DFT results

At the GGA-PBEsol level, Sn3Ge3N8 (R3) (-2.4% biaxial strain parallel to (0001)) shows a cell volume per atom of 12.5 A^3/atom. According to SevenNet-l3i5 (machine-learned potential), TaVTe8 (P422) has a cell volume per atom of 30.8 A^3/atom. At the r2SCAN meta-GGA level, LaV5O12 (R-3m) shows a highest spin moment of any atom of 1.030 μ_B. According to PET-MAD-S 1.6 (machine-learned potential), S (P3221) (remark: doubtful: it relaxed to a cell whose proportions differ from the given one's by over 8%) has a shear modulus (VRH average) of 4.84 GPa, a VRH Young's modulus of 12.59 GPa, a C11 of 7.29 GPa, a C12 of 3.59 GPa, a C13 of 5.77 GPa and a C33 of 94.73 GPa. Experiment gives S (Fddd) a Young's modulus of 19.5 GPa. Experiment gives S (orthorhombic, Fddd) a shear modulus of 5.3 GPa (single crystal, 298 K, isotropic average). At the CHGNet 0.3.0 (machine-learned potential) level, ε-FeSi (P213) shows a cell volume per atom of 10.9 A^3/atom. At the RPBE level, a sheet of NbWS2Se2 (+0.75% biaxial strain in its plane) (remark: doubtful) shows a work function φ of 5.67 eV. According to GGA-PBEsol, NiFe (Pm-3m) has a cell volume per atom of 11.0 A^3/atom. Experimentally, NiFe (P4/mmm) has a volume of 11.49 Å³/atom (diffraction). According to PET-OMat-S (machine-learned potential), zinc-blende CdTe (F-43m) has a θD^el of 153.4 K. In experiments on it, the Debye temperature is 160 K (calorimetric, limit T to 0 K). At the GGA-PBE level, LaNi2BiSi (I4mm) (on the lattice of LaNi2SnSi) shows a mean NN distance of 2.518 Å and a mean Bi-site bond distance (CN = 5) of 2.641 Å. At the r2SCAN meta-GGA level, α-Sn shows a cell volume per atom of 35.4 A^3/atom. As measured, Sn (Fd-3m) has a volume of 34.19 Å³/atom (diffraction). At the GGA-PBEsol level, AsGaAl2N4 (Pm) shows a mean As-site bond distance (CN = 4) of 2.143 Å. At the HSEsol level, a sheet of Sn2TeSSe2 (biaxial strain ε∥ = -0.75%) (remark: doubtful) shows a work function φ of 5.33 eV. According to GGA-PBE, NaSr2O6I (Fm-3m) has an electron effective mass of 0.48 m₀. At the GGA-PBE level, La6AlSn (P4/mmm) shows a cell volume per atom of 31.6 A^3/atom. At the GGA-PBE level, MoReC2Se2 (P2/m) (cell parameters taken from MoCrC2Se2) shows a near-Fermi-level density of states (DOS, window half-width ≈ 0.2 eV) of 0.326 states/eV per atom. According to DFT-LDA, Ag3In (Pm-3m) (cell parameters taken from Cd3In) (remark: without LO-TO splitting) has a highest-frequency Γ mode without LO–TO splitting of 99 cm-1. At the PET-MAD-S 1.6 (machine-learned potential) level, TaTiMo2 (P2/m) shows a cell volume per atom of 16.4 A^3/atom. At the MACE-MPA-0 (machine-learned potential) level, L12 Ni3Fe (under an applied pressure of 5 GPa) shows a lowest optical-branch frequency at the BZ center (negative for an imaginary mode) of 205.1 cm-1. At the PET-OMat-S (machine-learned potential) level, GeC (R-3m) (remark: without LO-TO splitting) shows a highest-frequency Γ mode without LO–TO splitting of 934 cm-1. At the GGA-PBEsol level, Cs3Bi2Br9 (P-3m1) shows a cell volume per atom of 38.0 A^3/atom. Measurements on it find a volume of 38.79 Å³/atom (diffraction). According to DFT-LDA, LaYSc2O6 (P4/mmm) (remark: doubtful: it includes the strain energy of another functional's geometry) has an E_form of -3.60 eV per atom. At the r²SCAN+rVV10 level, PtSTe (P-6m2) (cell parameters taken from TaSTe) shows a near-Fermi-level density of states (DOS, window half-width ≈ 0.2 eV) of 0.572 states/eV per atom. According to AM05, Fe2CoNi (P3m1) has a theoretical band gap of 0.00 eV. According to GGA-PBE, Ag4MgGe (P-6m2) has a near-Fermi-level density of states (DOS, window half-width ≈ 0.2 eV) of 0.285 states/eV per atom. At the PBE0 level, LuCrO3 (Pnma) (under an applied pressure of 9 GPa) (remark: not the ground state) shows a net magnetization of 0.60 μB per atom. According to HSE06@PBE, a sheet of BiSbTe3 has a theoretical direct gap Eg,dir of 1.383 eV. According to PET-MAD-S 1.6 (machine-learned potential), Ga2AlP2As (P3m1) (remark: without LO-TO splitting) has a highest-frequency Γ mode without LO–TO splitting of 419 cm-1. At the MACE-MPA-0 (machine-learned potential) level, Zr3O (P6_322) (-0.5% axial strain in the [11-20] direction) shows an E_strained − E_unstrained of 0.217 meV/atom and a uniaxial stress (tension positive) of -0.751 GPa. At the PET-OMat-S (machine-learned potential) level, Ta4ZrN5 (P-6m2) shows a cell volume per atom of 11.2 A^3/atom. According to TPSS, GaAlB2N4 (Cm) has a reciprocal of the direction-averaged inverse hole effective mass of 0.673 m₀. At the optB88-vdW level, NbMoS4 (P-3m1) (-1.6% biaxial strain in the (0001) plane) shows a theoretical band gap of 0.00 eV. According to PET-MAD-S 1.6 (machine-learned potential), Au4NBr (I-4m2) has a lowest optical-branch frequency at the BZ center (negative for an imaginary mode) of 38.90 cm-1.